Computed values

formula	symmetry	case	measured	functional	remark	result
TaSiC2	P3m1	-	-	PBE	-	volume 12.3 Å³/atom
ZnSc2Se2Te2	C2	-	-	SevenNet-l3i5 (machine-learned potential)	-	volume 32.5 Å³/atom
Li2AlInTe4	I-4	-	-	PBEsol	-	electron effective mass 0.49 m_e
FeCo5Pd2	P3m1	-	-	MACE-MPA-0 (machine-learned potential)	-	formation energy 0.07 eV/atom
rock salt CdO	-	-	volume = 12.94 Å³/atom (diffraction)	LDA	-	volume 12.4 Å³/atom
Pb2ZrNbO6	Pmm2	-	-	PBE	-	density of states within about 0.2 eV of the Fermi level 0.285 states/eV per atom
Fe2CoPt	Pmmm	-	-	PET-OMat-S (machine-learned potential)	-	bulk modulus 186 GPa
ordered PtS0.5Se1.5	C2/m	-	-	PBE+D3(BJ)	-	density 9.456 g/cm³; mean distance to the nearest neighbour 2.468 Å; lattice constant a 9.673 Å; lattice constant b 7.433 Å; lattice constant c 8.038 Å; β of the conventional cell 126.8 °
TiTaO4	P-4m2	-	-	MACE-MPA-0 (machine-learned potential)	-	volume 10.5 Å³/atom
ordered W0.5Mo0.5Se0.75Te1.25	P3m1	+2% [0001] uniaxial strain	-	optB88-vdW	-	hole mass (harmonic mean over directions) 0.748 m_e
InGaO3	R3c	-	-	PBEsol	-	electron effective mass 0.18 m_e
cubic perovskite CsCdF3	Pm-3m	+3% (111) biaxial strain, out-of-plane dimension fixed	-	PBE	without LO-TO splitting	highest zone-center phonon 281 cm-1
BaPbSn2O6	P4/mmm	ε_biax = -1.6% in the (001) plane	-	PBE	-	lattice constant a 4.093 Å; lattice constant c 8.399 Å; density 8.002 g/cm³; mean distance to the nearest neighbour 2.227 Å; shortest distance from Sn to its first shell of neighbours 2.046 Å; longest distance from Sn to its first shell of neighbours 2.124 Å
NbWO4	Pmn21	ε_biax = +2.4% in the (001) plane	-	PBEsol	-	density of states within about 0.4 eV of the Fermi level 0.457 states/eV per atom
AlB3N4	Imm2	P = 0.5 GPa	-	PBE+D2	-	calculated band gap 2.20 eV
InGaAl2N4	P-42m	-1.6% uniaxial strain along [001]	-	PET-OMat-S (machine-learned potential)	-	volume 12.1 Å³/atom
ordered InGa0.5Al0.5S3	R3	-	-	r2SCAN	-	volume 19.9 Å³/atom
BAlN2	P3m1	-	-	GW (G₀W₀@PBE)	-	calculated smallest direct gap 6.471 eV
Rb2PbCdCl6	P4/mmm	-	-	SevenNet-l3i5 (machine-learned potential)	-	lowest optical phonon at the zone centre (negative if imaginary) -27.62 cm⁻¹
ordered Cd0.5Zn0.5WO4	P2	-	-	PBEsol	doubtful	electron effective mass 1.81 m_e
PtSe2	-	two-dimensional (2D) nanosheet, in-plane ε_xx = ε_yy = -1%	-	r2SCAN	-	electron affinity 4.41 eV
ordered Ga0.5Al0.5Sb	C2/m	ε_biax = -2% in the (001) plane	-	r2SCAN	-	volume 22.8 Å³/atom
ordered Sc0.5Ga0.5N	R-3m	-	-	PET-OMat-S+D3(BJ) (machine-learned potential)	-	formation energy -1.14 eV/atom
Pd2AgLi	Fm-3m	-	-	PBEsol	doubtful	density of states within about 0.2 eV of the Fermi level 0.362 states/eV per atom